At the DFT-r2SCAN level, Ag2CoGeSe4 (space group Pmn21) (spins up-down-up-down) shows a net moment of 0.00 μB/atom.

According to MVS, Al3Co6Y2B (space group #187) (uniaxial strain ∥ [0001]: -3%) (remark: doubtful) has a net moment of 0.27 μB/atom.

According to DFT-HSE06, CoBaSe2O8 (space group #148) (UUD spin structure) has a net moment of 0.08 μB/atom.

According to DFT-r2SCAN, IrMnO4 (space group #10) ((100)-plane biaxial strain: +2%, cell clamped out of plane) (remark: doubtful) has a net moment of 0.33 μB/atom.

At the OFR2 level, ReO3-type FeF3 (space group #221) (moments alternating up-down-up-down) shows a net moment of 0.00 μB/atom.

According to DFT-PBEsol, Pb3V2O7 (space group I4/mmm) has a net moment of 0.02 μB/atom.

According to DFT-PBEsol, CoNi6Sb (space group P4/mmm) (+1% biaxial strain in the (110) plane, other dimensions held) has a net moment of 0.52 μB/atom.

At the DFT-r2SCAN level, C6H18Cr2N12 (space group R-3) (at 2 GPa) shows a net moment of 0.16 μB/atom.

At the DFT-PBEsol level, Sn2CrO6 (space group #136) (uniaxial strain ∥ [110]: -1.6%) shows a net moment of 0.22 μB/atom.

According to MS0, rutile NiO2 has a net moment of 0.01 μB/atom.

According to WC, inverse Heusler CoFe2Ge has a net moment of 1.25 μB/atom. Experiment gives it a saturation moment per atom of 1.25 μB (polycrystal, 5 K, SQUID magnetometry at 5 T).

At the DFT-PBEsol level, Au2PdCoFe4 (space group #139) (at the lattice parameters of Fe4CoPdNi2) shows a net moment of 1.52 μB/atom.

At the BEEF-vdW level, InCoFe (space group #107) shows a net moment of 1.38 μB/atom.

According to rVV10, C10H8Cl2CuI2N2 (space group #2) has a net moment of 0.04 μB/atom.

At the DFT-HSE06 level, MnAuO2 (space group #166) shows a net moment of 1.00 μB/atom.

At the DFT-PBEsol level, Ni4Pd2Pt (space group #160) (FM spin arrangement) shows a net moment of 0.51 μB/atom.